Calculated properties

fluorite cadmium fluoride | GW (G0W0 from PBE) | calculated smallest direct gap 6.208 eV; vs lab value: smallest direct gap 8.4 eV
rock-salt strontium oxide (space group No. 225), -2% equibiaxial strain in (001) | DFT (PBEsol) | density 5.271 g/cm³ | mean distance to the nearest neighbour 2.510 Å | shortest distance from Sr to its first shell of neighbours 2.510 Å | longest distance from Sr to its first shell of neighbours 2.590 Å | strain normal to the (001) plane 1.124 %; vs lab value: unstrained SrO (cubic, Fm-3m): density 5.1 g/cm³ (298 K)
gallium arsenide, applied [110]–[001] shear of +0.75% | LDA (VWN) (remark: doubtful: the gap is so narrow that the bands may be crossed or inverted) | calculated smallest direct gap 0.115 eV; vs lab value: unstrained GaAs (zincblende, F-43m): band gap 1.42 eV (300 K, spectroscopic ellipsometry)
auricupride (AuCu3) | PET-OMAD-S (machine-learned potential) | volume 13 Å³/atom; vs lab value: volume 13.08 Å³/atom (diffraction)
rock-salt titanium carbide (space group No. 225) | DFT (r2SCAN) | density of states within about 0.2 eV of the Fermi level 0.130 states/eV per atom | Drude plasma energy (mean over directions) 3.809 eV | resistivity times mean free path, ρλ (mean over directions) 23.39 10⁻¹⁶ Ω m²
CaCuP (space group No. 194) | DFT (r2SCAN) | volume 18 Å³/atom
anatase HfO2 (space group I41/amd) | PET-OMAD-S (machine-learned potential) | elastic constant C44 6.13 GPa | Poisson's ratio (Hill average) 0.426 | longitudinal speed of sound in a polycrystal 5.208 km/s | transverse speed of sound in a polycrystal 1.873 km/s | elastic Debye temperature 264.2 K; vs lab value: HfO2 (P21/c): Debye temperature 484 K (polycrystal, from elastic constants, from sonic-resonance elastic moduli); HfO2 (phase not stated): Poisson's ratio 0.2
Rb2PtC2 (space group No. 164), +3% equibiaxial strain in (0001) | GW (G0W0 from PBE) | calculated smallest direct gap 1.307 eV